According to OFR2, CaMg5AlGa [C2/c] has a volume of 22.9 Å³/atom.

At the MACE-MPA-0 (machine-learned potential) level, HfMnO₄ [P2₁/c] shows a volume of 11.3 Å³/atom.

According to MACE-MPA-0 (machine-learned potential), FeCo2Ge [P4/mmm] (-1.6% biaxial strain in the (001) plane) has a volume of 11.7 Å³/atom.

At the DFT-r2SCAN level, EuPdRuGe₂ [I4̄m2] shows a volume of 18.6 Å³/atom.

At the DFT (LDA) level, TiS₃ [P2₁/m] shows a volume of 17.3 Å³/atom. As measured, TiS3 (P21/m) has a volume of 18.12 Å³/atom (293 K, diffraction).

According to PET-OMAD-S (machine-learned potential), CaIn₂Te₄ [I422] has a volume of 32.5 Å³/atom.

According to r²SCAN-L, Pt₂CoAl₃ [P4/mmm] has a volume of 13.5 Å³/atom.

According to DFT-PBEsol, Ga₂Al₂NP₃ [Cm] has a volume of 17.4 Å³/atom.

According to DFT-r2SCAN, ScB₆As₇ [R3] has a volume of 15.4 Å³/atom.

At the DFT-PBEsol level, BaBiAlS₄ [C2/m] shows a volume of 27.7 Å³/atom.

At the DFT-r2SCAN level, B₂PSb [I4̄2d] shows a volume of 14.5 Å³/atom.

According to PBEsol+U, CaNiBr₆ [R3̄] has a volume of 25.6 Å³/atom.